Crystal  Space group  Case  Functional  Remark  Calculated bandgap [eV]  observed
trigonal MgCdZnO3  P3m1, #156  -  revPBE+D3  -  0.62  -
monoclinic scandium aluminate (ScAlO3)  C2/m, #12  -1.5% isotropic strain within the (001) plane  vdW-DF2  -  4.00  -
orthorhombic ScNbN2O  Cmmm, #65  -  GLLB-SC  -  2.62  -
tetragonal ordered Hf0.5Zr0.5O2  P-4m2, #115  ε_[110] = +1.6%, uniaxial  GW (G0W0@PBE)  -  5.68  -
monoclinic Pb5Ge3O8  Cm, #8  -  HSE06@PBE  -  1.77  -
InGaAlSb3  P3m1  +0.75% uniaxial strain along [1-100]  PW91  -  0.00  -
beta-silicon nitride  P6_3/m, #176  -  DFT-PBE  -  4.32  Si3N4 (amorphous): band gap 5.0 eV (stoichiometric)
orthorhombic MoZrS4  Cmmm, #65  under an applied pressure of 2 GPa  PW91  -  0.00  -
Ti2CSi  R-3m  +1.6% biaxial strain in the (0001) plane, other dimensions held  DFT-PBEsol  -  0.00  -
RbCa2AsSe  I-4m2  -  r²SCAN+D3(BJ)  -  0.66  -
monoclinic Co2TiAl4  Cm, #8  ε_[001] = -2.25%, uniaxial  SCAN  -  0.00  -
In2GaAlO6  R3  +4.5% shear strain between [11-20] and [1-100]  PBE0@PBE  -  4.44  -
trigonal SrMg2N2  P-3m1, #164  -1.2% isotropic strain within the (0001) plane  GW (G0W0@PBE)  -  2.65  -
monoclinic SnSSe  C2/m, #12  -  DFT (LDA)  -  0.69  SnSSe (alloy, P-3m1): band gap 1.59 eV (nanostructure, diffuse reflectance)
orthorhombic NaAsF4  Cmcm, #63  -  HSE06@PBE  -  6.09  -
monoclinic ordered Si0.5Ge2.5P4  Pm, #6  under an applied pressure of 1.5 GPa  r²SCAN+D3(BJ)  -  0.00  -
tetragonal LiAg3Cl2Br2  P4mm, #99  ε_[100] = +2%, uniaxial  GFN1-xTB (tight binding)  -  1.52  -
CuPt-type In0.5Ga0.5As  -  +0.8% isotropic strain within the (0001) plane  DFT-PBE  -  0.00  In0.5Ga0.5As (alloy): band gap 0.8 eV (polycrystal, 100 K, direct, n = 5e16 to 2.5e18 cm-3, photoconductivity)
cuprite copper(I) oxide  -  ε_[111] = -1.5%, uniaxial  GW (G0W0@PBE)  -  1.24  unstrained Cu2O (cuprite, Pn-3m): band gap 2.1 eV
rhombohedral V5C2N3  R-3m, #166  under an applied pressure of 8 GPa  DFT-PBEsol  -  0.00  -
rhombohedral La4Ti3O12  R-3, #148  -  DFT-PBE  -  3.00  optical gap 3.9 eV (at an unstated temperature, from a diffuse-reflectance Tauc plot, on a powder)
tetragonal Sr2ScBiO6  P4/mmm, #123  -  DFT-HSE06  doubtful: the step to a band edge, which was taken from another method's bands, may not hold here  0.41  -
rock-salt vanadium carbide  Fm-3m, #225  at the lattice parameters of VN  DFT-PBE  -  0.00  unstrained VC (NaCl type, Fm-3m): band gap 0 eV (a metal, no gap)
2H-Si0.5Ge0.5  -  -  DFT-HSE06  -  1.05  Si0.5Ge0.5 (alloy, amorphous): optical gap 1.43 eV (film, hydrogenated a-Si,Ge:H, about 50 at.% Ge, magnetron sputtered, Tauc plot)
tetragonal CoFe2Ni  P4/mmm, #123  at the lattice parameters of CoPd2Ni  DFT-PBE  -  0.00  -
monoclinic Nb3AsP2  Cm, #8  +3% isotropic strain within the (001) plane  DFT-PBE  -  0.00  -
orthorhombic PbHgSSe  Pmm2, #25  -  DFT-PBE  -  0.24  -
eta-AuSn4  Ccce, #68  biaxially strained by +1.6% in the (010) plane, cell otherwise fixed  DFT-PBE  -  0.00  -
Ruddlesden–Popper Li2SrNb2O7  Cmcm, #63  -0.75% isotropic strain within the (001) plane  vdW-DF2  -  1.77  -
Ba2ZrTiO6  P4/mmm  started as P4/mmm  DFT-r2SCAN  -  2.70  Ba2ZrTiO6 (alloy, Pm-3m): band gap 3.3 eV (diffuse reflectance)
orthorhombic Ni5Au7AgSb3  Amm2, #38  -  DFT-PBE  -  0.00  -
BiSbTe3  R3m  -  PBE+D4  doubtful: the gap is so narrow that the bands may be crossed or inverted  0.08  -